First-principles data

| formula | space group | case | functional | remark | result | measured |
|---|---|---|---|---|---|---|
| orthorhombic MoB<sub>4</sub> | Immm, No. 71 | +2% biaxial strain in the (001) plane, other dimensions held | PET-MAD-S 1.6 (machine-learned potential) | - | strain energy 12.99 meV atom⁻¹; average in-plane stress (tensile positive) 11.81 GPa | - |
| tetragonal SrCr<sub>2</sub>As<sub>2</sub> | I4/mmm, No. 139 | - | DFT-r2SCAN | doubtful: it relaxed to a cell whose proportions differ from the given one's by over 8% | magnetization M 0.00 μ_B/atom | - |
| LaFeAl2O6 | R32 | on the lattice of LaLuAl2O6 | DFT-r2SCAN | - | directionally averaged hole effective mass (harmonic mean) 0.896 m0; maximum site-projected spin moment 4.060 μ_B | - |
| rhombohedral Ti<sub>2</sub>Si<sub>3</sub>C<sub>5</sub> | R3m, No. 160 | +2.4% biaxial strain in the (0001) plane | rSCAN | - | directionally averaged hole effective mass (harmonic mean) 2.139 m0 | - |
| tetragonal TiMoAl<sub>6</sub> | P4/mmm, No. 123 | +1% uniaxial strain along [001] | MACE-MPA-0 (machine-learned potential) | - | mean atomic volume 15.1 Å³ per atom | - |
| GaSe | - | 2D sheet, +3% uniaxial strain in its plane, at right angles to a shortest lattice vector, other dimensions held | HSE06@PBE | - | calculated band-gap energy 2.21 eV | - |
| trigonal ScIn<sub>3</sub>Al<sub>2</sub>N<sub>6</sub> | P3m1, No. 156 | +4.5% uniaxial strain along [0001] | DFT-PBEsol | - | strain energy 18.15 meV atom⁻¹; longitudinal stress in uniaxial tension (+) or compression (−) 9.992 GPa | - |
| antifluorite K2PtCl6 | - | - | TPSS | - | formation enthalpy -1.23 eV atom⁻¹ | formation enthalpy = -299.5 kcal/mol, or -1.443 eV/atom (298 K) |
| cubic NaO<sub>3</sub>Br | P2<sub>1</sub>3, No. 198 | - | DFT-PBEsol | - | mean atomic volume 14.9 Å³ per atom | volume = 15.09 Å³/atom (diffraction) |
| hexagonal EuMn<sub>6</sub>Sn<sub>6</sub> | P6/mmm, No. 191 | - | PBE+U | - | maximum site-projected spin moment 6.790 μ_B | - |
| Li2TiGeO5 | P4/nmm | at 15 GPa | DFT (LDA) | - | CBM effective mass 1.36 m0 | - |
| Li2TiMoO6 | #146 | lattice parameters set to Li2HfMoO6 values | DFT-PBE | - | lowest zone-center optical phonon frequency (negative if imaginary) 141.8 cm⁻¹; direction-averaged optical dielectric constant 5.481; long-wavelength refractive index n<sub>∞</sub> averaged over polarisation directions 2.341; extraordinary minus ordinary refractive index -0.160 | - |
| tetragonal Pb<sub>2</sub>AlTaO<sub>6</sub> | P4/mmm, No. 123 | +0.5% biaxial strain in the (001) plane | DFT-PBE | - | cell parameter a 4.006 angstrom; cell length c 7.875 angstrom; theoretical density 9.437 g/cm3; ⟨d<sub>NN</sub>⟩ 2.109 angstrom; minimum first-shell distance around Pb 2.629 angstrom; first-shell Pb bond distance (max.) 3.001 angstrom | - |
| Lu2NAs | P3m1 | - | DFT-PBEsol | - | mean atomic volume 22.3 Å³ per atom | - |
| orthorhombic Ru<sub>3</sub>IrO<sub>8</sub> | Cmmm, No. 65 | - | DFT-PBE | - | mean atomic volume 10.7 Å³ per atom | - |
| orthorhombic GeSi<sub>2</sub>C<sub>2</sub> | Imm2, No. 44 | - | DFT-PBE | - | calculated band-gap energy 0.00 eV | - |
| monoclinic PtPd<sub>5</sub>Ge<sub>2</sub>Si | Pm, No. 6 | +1% uniaxial strain along [100] | DFT-PBE | - | mean density of states in a window of roughly ±0.2 eV centred on E<sub>F</sub> 0.222 states/eV per atom; strain energy 0.346 meV atom⁻¹; longitudinal stress in uniaxial tension (+) or compression (−) 0.711 GPa | - |
| rock-salt LiBr | - | +1.8% shear strain between [001] and [110] | PET-OMat-S (machine-learned potential) | - | lowest zone-center optical phonon frequency (negative if imaginary) 141.5 cm⁻¹ | - |
| tetragonal Mg<sub>2</sub>CdZnS<sub>4</sub> | P4mm, No. 99 | at 4.5 GPa | HSE06@PBE | - | calculated minimum direct band gap 2.459 eV | - |
| tetragonal Pb<sub>2</sub>ZrTiO<sub>6</sub> | P4/mmm, No. 123 | - | SevenNet-0 (machine-learned potential) | - | lowest zone-center optical phonon frequency (negative if imaginary) -223.9 cm⁻¹ | - |
| rock-salt TiN | Fm-3m, No. 225 | at 12 GPa | DFT-PBE | - | DOS(E<sub>F</sub>) 0.408 states/eV per atom; average Fermi velocity 7.323 10⁵ m/s | - |
| CuSbCl4 | P2/m | - | DFT (LDA) | doubtful: it includes the strain energy of another functional's geometry | formation enthalpy -0.78 eV atom⁻¹ | - |
| orthorhombic HfZr<sub>2</sub>O<sub>6</sub> | Immm, No. 71 | at 4 GPa | DFT-PBEsol | - | first-shell O bond distance (max.) 2.185 angstrom; relative volume variation -1.475 % | - |
| monoclinic Mg<sub>3</sub>Be<sub>3</sub>Zn<sub>2</sub>S<sub>8</sub> | C2/m, No. 12 | - | MACE-MPA-0+D3(BJ) (machine-learned potential) | without LO-TO splitting | highest optical phonon frequency at Γ 679 cm⁻¹ | - |
| orthorhombic In<sub>2</sub>AlP<sub>2</sub>Sb | Imm2, No. 44 | +2% uniaxial strain along [001] | PET-MAD-S 1.6+D3(BJ) (machine-learned potential) | - | strain energy 1.625 meV atom⁻¹; longitudinal stress in uniaxial tension (+) or compression (−) 1.030 GPa | - |
| CuAu-ordered GaP<sub>0.5</sub>As<sub>0.5</sub> | P-4m2, No. 115 | - | DFT-PBE | - | lowest zone-center optical phonon frequency (negative if imaginary) 88.68 cm⁻¹ | - |
| fluorite-type SiO<sub>2</sub> | Fm-3m, No. 225 | - | DFT (LDA) | - | mean atomic volume 7.8 Å³ per atom | SiO2 (P3221): volume = 13.03 Å³/atom (diffraction) |
| α′-CoFe | - | - | DFT-PBEsol | - | cell parameter a 2.800 angstrom; theoretical density 8.681 g/cm3; ⟨d<sub>NN</sub>⟩ 2.425 angstrom | a = 2.86 Å (wairauite), density = 8.23 g/cm³ (wairauite, calculated from X-ray cell) |
| orthorhombic Zn<sub>2</sub>CdSe<sub>3</sub> | Cmc2<sub>1</sub>, No. 36 | - | HSE06@PBE | - | calculated minimum direct band gap 1.964 eV | - |
| Cs6AuCuO2 | P-6m2 | +1% biaxial strain in the (0001) plane | HSEsol | - | calculated band-gap energy 2.38 eV | - |
| rhombohedral CoMnSSe | R3m, No. 160 | - | PET-OMat-S (machine-learned potential) | doubtful | formation enthalpy -0.27 eV atom⁻¹ | - |
| RuCuAg | I4mm | - | DFT-r2SCAN | - | mean density of states in a window of roughly ±0.2 eV centred on E<sub>F</sub> 0.889 states/eV per atom; average Fermi velocity 3.785 10⁵ m/s | - |